DFT results

HSE06 gives In3GaAl4As8 [Cm, #8] a theoretical widest band gap in the vicinity of the Fermi level of 1.489 eV and a theoretical energy separation between the highest filled and lowest empty states of 1.489 eV.
DD-RSH-CAM predicts that a Hg-for-Na substitution (site 3 of 3) in Na3InCl6 [R3, #146] (1 in 9) has a theoretical widest band gap in the vicinity of the Fermi level of 2.658 eV, a theoretical energy separation between the highest filled and lowest empty states of 2.606 eV, a cell spin magnetic moment of 1 Bohr magnetons and a maximum site-projected spin moment of 0.509 Bohr magnetons.
r²SCAN predicts that a P-for-Ga substitution in delafossite CuGaO2 (14.3% P) has a theoretical widest band gap in the vicinity of the Fermi level of 1.438 eV and a theoretical energy separation between the highest filled and lowest empty states of 1.438 eV. As measured, undoped CuGaO2 (R-3m) has a band gap of 2.55 eV (powder, optical absorption).
PBEsol gives In substituting for Sr (6-fold site) in Sr3SiO5 [P4/ncc] (1 in 12) (remark: doubtful) a theoretical widest band gap in the vicinity of the Fermi level of 1.963 eV.
DD-RSH-CAM gives 8H-SiC [P63mc, #186] a theoretical widest band gap in the vicinity of the Fermi level of 2.972 eV and a theoretical energy separation between the highest filled and lowest empty states of 2.972 eV. In experiments on SiC (P63mc), the band gap is 2.86 eV (8H, indirect, exciton gap).
LMBJ gives In2Ga3P3S3 [Pm, #6] a theoretical widest band gap in the vicinity of the Fermi level of 2.118 eV and a theoretical energy separation between the highest filled and lowest empty states of 2.118 eV.
r²SCAN predicts that CaAsSe3 [P1, #1] has a theoretical widest band gap in the vicinity of the Fermi level of 1.386 eV and a theoretical energy separation between the highest filled and lowest empty states of 1.386 eV.
HSE06 predicts that CsCdZn3As3 [Pmm2, #25] has a theoretical widest band gap in the vicinity of the Fermi level of 0.600 eV and a theoretical energy separation between the highest filled and lowest empty states of 0.600 eV.
HSE06 gives a Fe-for-Cu substitution in CuSbTe [Pnma, #62] (1 in 8) a theoretical widest band gap in the vicinity of the Fermi level of 0.410 eV, a theoretical energy separation between the highest filled and lowest empty states of 0.410 eV, a cell spin magnetic moment of 3 Bohr magnetons and a maximum site-projected spin moment of 3.005 Bohr magnetons.
DD-RSH-CAM predicts that a neutral vacancy on the S sublattice (site 1 of 5) in MgZn5S5Te [P3m1, #156] (48-atom cell) has a theoretical widest band gap in the vicinity of the Fermi level of 1.607 eV and a theoretical energy separation between the highest filled and lowest empty states of 1.607 eV.
M06 gives ScCuOS [R-3m, #166] a theoretical widest band gap in the vicinity of the Fermi level of 3.073 eV and a theoretical energy separation between the highest filled and lowest empty states of 3.073 eV.
TASK predicts that δ-GaSe [P63mc, #186] has a theoretical widest band gap in the vicinity of the Fermi level of 2.202 eV and a theoretical energy separation between the highest filled and lowest empty states of 2.202 eV. In the lab, GaSe (P63mc) shows a band gap of 2.3 eV (film, 3 layers, 77 K, scanning tunnelling spectroscopy).
HSE06+D3(BJ) gives an As-for-S substitution in AgBiSBr2 [Cmcm, #63] (1 in 6) a theoretical widest band gap in the vicinity of the Fermi level of 0.800 eV and a theoretical energy separation between the highest filled and lowest empty states of 0.000 eV.
AM05 predicts that Ba2V3O9 [P21] has a theoretical widest band gap in the vicinity of the Fermi level of 1.868 eV and a theoretical energy separation between the highest filled and lowest empty states of 0.021 eV.
HSE06 gives a neutral vacancy on the Pb sublattice in SrPbTi2O6 [C2/m, #12] (40-atom cell) a theoretical widest band gap in the vicinity of the Fermi level of 2.271 eV and a theoretical energy separation between the highest filled and lowest empty states of 2.271 eV. Measurements on Pb0.5Sr0.5TiO3 (alloy) find an optical gap of 3.55 eV (film).
HSE06 predicts that a neutral native Cl interstitial in CsLiTeCl6 [P312, #149] (27-atom cell) (remark: doubtful: the run may have ended in a false, metastable or unconverged electronic or spin state) has a theoretical widest band gap in the vicinity of the Fermi level of 2.765 eV, a theoretical energy separation between the highest filled and lowest empty states of 0.000 eV, a cell spin magnetic moment of 0.000 Bohr magnetons and a maximum site-projected spin moment of 0.000 Bohr magnetons.
HSE06 gives Bi substituting for Sn in Ag2HgSnS2Se2 [Fmm2] (1 in 4) a theoretical widest band gap in the vicinity of the Fermi level of 0.400 eV and a theoretical energy separation between the highest filled and lowest empty states of 0.000 eV.
DD-RSH-CAM predicts that a neutral Se antisite on the Te site (site 1 of 3) in W2Mo2Se5Te3 [Pm, #6] (24-atom cell) has a theoretical widest band gap in the vicinity of the Fermi level of 1.326 eV and a theoretical energy separation between the highest filled and lowest empty states of 1.326 eV.
DSH predicts that a neutral vacancy on the Zr sublattice (next to 2 S and 4 Se) in ZrSSe [P2/m, #10] (24-atom cell) has a theoretical widest band gap in the vicinity of the Fermi level of 1.268 eV and a theoretical energy separation between the highest filled and lowest empty states of 1.268 eV. When ZrSSe (P-3m1) is measured, the band gap is 1.46 eV (single crystal, n-type, approximate).
HSE06 predicts that Ga4AlP2Sb3 [R3m, #160] has a theoretical widest band gap in the vicinity of the Fermi level of 0.233 eV and a theoretical energy separation between the highest filled and lowest empty states of 0.233 eV.
r²SCANh predicts that a vanadium-for-Ge substitution (6-fold site) in monoclinic CaGe2O5 (1 in 8) has a theoretical widest band gap in the vicinity of the Fermi level of 2.645 eV, a theoretical energy separation between the highest filled and lowest empty states of 2.645 eV, a cell spin magnetic moment of 1 Bohr magnetons and a maximum site-projected spin moment of 0.850 Bohr magnetons.
optB88-vdW predicts that a neutral Li interstitial in HfZr3S6Se2 [P1] (24-atom cell) has a theoretical widest band gap in the vicinity of the Fermi level of 0.470 eV and a theoretical energy separation between the highest filled and lowest empty states of 0.000 eV.
HSE06 gives Si6C5Ge [C222] a theoretical widest band gap in the vicinity of the Fermi level of 0.899 eV and a theoretical energy separation between the highest filled and lowest empty states of 0.899 eV.
mTASK gives As substituting for Se (site 2 of 2) in a sheet of Pt2SSe3 (1 in 12) a theoretical widest band gap in the vicinity of the Fermi level of 1.636 eV and a theoretical energy separation between the highest filled and lowest empty states of 0.000 eV.